Computed values

At the DFT-PBE level, MgPb in Pmma, orthorhombic (under biaxial strain of +1.5% in the (001) plane) shows an average volume per atom of 27.4 Å^3/atom.
According to AM05, AsGaInN in P3m1, trigonal (+3.6% [1$\bar{1}$00] uniaxial strain) has an average volume per atom of 19.4 Å^3/atom.
According to SevenNet-0 (machine-learned potential), AlCu$_2$GaO$_4$ in P$\bar{3}$m1, trigonal (+1% [11$\bar{2}$0] uniaxial strain) has an average volume per atom of 10.9 Å^3/atom.
At the DFT (r2SCAN) level, Al$_2$As$_3$Ga in Imm2, orthorhombic shows an average volume per atom of 22.9 Å^3/atom.
At the PET-OMat-S (machine-learned potential) level, AlN$_4$Sc$_3$ in R$\bar{3}$m, rhombohedral shows an average volume per atom of 10.8 Å^3/atom.
At the DFT-PBEsol level, NbB2 in P63/mmc (at 8 GPa) shows an average volume per atom of 9.5 Å^3/atom.
At the DFT-PBEsol level, Ge$_2$Si$_6$VW$_3$ in Cm, monoclinic (under biaxial strain of -2% in the (100) plane) shows an average volume per atom of 13.2 Å^3/atom.
According to MACE-MPA-0 (machine-learned potential), Fe$_2$Ni$_3$Pt$_3$ in P4mm, tetragonal (+1% [001] uniaxial strain) has an average volume per atom of 13.3 Å^3/atom.
At the CHGNet 0.3.0 (machine-learned potential) level, AsTe in Fm$\bar{3}$m, cubic shows an average volume per atom of 26.0 Å^3/atom.
According to rSCAN, AuPdSn$_2$ in P$\bar{3}$1m, trigonal (external pressure of 6 GPa) has an average volume per atom of 20.2 Å^3/atom.
According to DFT (LDA), Hg5S4Te in I-4m2 has an average volume per atom of 26.5 Å^3/atom.
At the DFT (r2SCAN) level, Ge$_4$PbSn in P3m1, trigonal shows an average volume per atom of 27.8 Å^3/atom.
According to AM05, Au in I4/mmm has an average volume per atom of 17.1 Å^3/atom. Experiment gives Au (Fm-3m) a volume of 16.96 Å³/atom (diffraction).
At the PET-MAD-S 1.6 (machine-learned potential) level, BC8 Ge (external pressure of 2.5 GPa) shows an average volume per atom of 20.4 Å^3/atom. When Ge (Fd-3m) at ambient pressure is measured, the volume is 22.64 Å³/atom (298 K, diffraction).
According to CHGNet 0.3.0 (machine-learned potential), Ti3MoSi8 in C222 (+0.5% biaxial strain in the (001) plane) has an average volume per atom of 14.1 Å^3/atom.
At the DFT-PBE level, AlN in P6$_3$/mmc, hexagonal (+0.75% [11$\bar{2}$0] uniaxial strain) shows an average volume per atom of 8.7 Å^3/atom. Measurements on unstrained AlN (P63mc) find a volume of 10.43 Å³/atom (diffraction).